Computed values

formula  symmetry  theory  result  experimental value
KNaRuF6  P-31c  r2SCAN  fluorine electric field gradient (Vzz) 13.6 ×10²¹ V/m²; F quadrupolar asymmetry parameter ηQ 0.36  -
orthorhombic GdRb5O4  No. 59  r2SCAN+rVV10  gadolinium electric field gradient (Vzz) 9.91 ×10²¹ V/m²; Gd quadrupolar asymmetry parameter ηQ 0.37; absolute value of the nuclear quadrupole coupling constant of gadolinium 304 MHz; highest nuclear quadrupole resonance frequency of gadolinium 156 MHz  -
monoclinic LaSeO4Cl  No. 12  r2SCAN  lanthanum electric field gradient (Vzz) -2.54 ×10²¹ V/m²; La quadrupolar asymmetry parameter ηQ 0.76; absolute value of the nuclear quadrupole coupling constant of lanthanum 12.7 MHz; highest nuclear quadrupole resonance frequency of lanthanum 2.54 MHz; selenium electric field gradient (Vzz) 3.71 ×10²¹ V/m²; Se quadrupolar asymmetry parameter ηQ 0.90  -
monoclinic La6SiP2S3  No. 12  r2SCAN+rVV10  phosphorus electric field gradient (Vzz) 0.61 ×10²¹ V/m²; P quadrupolar asymmetry parameter ηQ 0.40  -
monoclinic bismuth  No. 12  r2SCAN+rVV10  bismuth electric field gradient (Vzz) -12.2 ×10²¹ V/m²; Bi quadrupolar asymmetry parameter ηQ 0.29; absolute value of the nuclear quadrupole coupling constant of bismuth 125 MHz; highest nuclear quadrupole resonance frequency of bismuth 20.7 MHz  Bi (R-3m): quadrupole coupling = 48.8 MHz (for Bi, for ²⁰⁹Bi, at 300 K, by nuclear quadrupole resonance, on a polycrystal)
orthorhombic Ga6Ru5Ni  No. 71  r2SCAN  nickel electric field gradient (Vzz) 2.04 ×10²¹ V/m²; Ni quadrupolar asymmetry parameter ηQ 0.53; absolute value of the nuclear quadrupole coupling constant of nickel 7.98 MHz; highest nuclear quadrupole resonance frequency of nickel 4.17 MHz  -
monoclinic SnMn2Na2S6  No. 12  r2SCAN  sodium electric field gradient (Vzz) -0.69 ×10²¹ V/m²; Na quadrupolar asymmetry parameter ηQ 0.88; absolute value of the nuclear quadrupole coupling constant of sodium 1.75 MHz; highest nuclear quadrupole resonance frequency of sodium 0.980 MHz; manganese electric field gradient (Vzz) 0.91 ×10²¹ V/m²; Mn quadrupolar asymmetry parameter ηQ 0.17  -
monoclinic ReCsO2Cl4  No. 14  r2SCAN  cesium electric field gradient (Vzz) 3.46 ×10²¹ V/m²; Cs quadrupolar asymmetry parameter ηQ 0.84; absolute value of the nuclear quadrupole coupling constant of cesium 0.287 MHz; highest nuclear quadrupole resonance frequency of cesium 0.057 MHz; rhenium electric field gradient (Vzz) 27.8 ×10²¹ V/m²; Re quadrupolar asymmetry parameter ηQ 0.81  -